{"compound": "1T-PtSe2", "method": "PBEsol", "remark": "doubtful: it includes the strain energy of another functional's geometry", "formation enthalpy [eV atom⁻¹]": -0.4}
{"compound": "LuAlO3", "space_group": "R3c", "method": "rSCAN", "remark": "doubtful: it includes the strain energy of another functional's geometry", "formation enthalpy [eV atom⁻¹]": -3.6}
{"compound": "CdZn2SSe2", "space_group": "Cm", "method": "PBEsol", "remark": "doubtful: it includes the strain energy of another functional's geometry", "formation enthalpy [eV atom⁻¹]": -0.6}
{"compound": "SrCeO3", "space_group": "P3m1", "method": "PBE", "formation enthalpy [eV atom⁻¹]": -3.1, "measured": "SrCeO3 (Pnma): formation enthalpy = -1687 kJ/mol (298.15 K, solution calorimetry in HCl + KI)"}
{"compound": "GaAlP2", "space_group": "Pmc2_1", "method": "PBE+D3", "remark": "doubtful: it includes the strain energy of another functional's geometry", "formation enthalpy [eV atom⁻¹]": -0.6}
{"compound": "MnFePdNiPt4", "space_group": "Amm2", "method": "PBE", "formation enthalpy [eV atom⁻¹]": -0.3}
{"compound": "FeB-type HfSi", "space_group": "Pnma", "method": "r²SCAN", "formation enthalpy [eV atom⁻¹]": -0.9, "measured": "formation enthalpy = -34 kcal/mol, or -0.737 eV/atom (298 K, listed as formation energy)"}
{"compound": "Ba3SrTaNbO9", "space_group": "P3m1", "method": "r²SCAN", "formation enthalpy [eV atom⁻¹]": -3.3}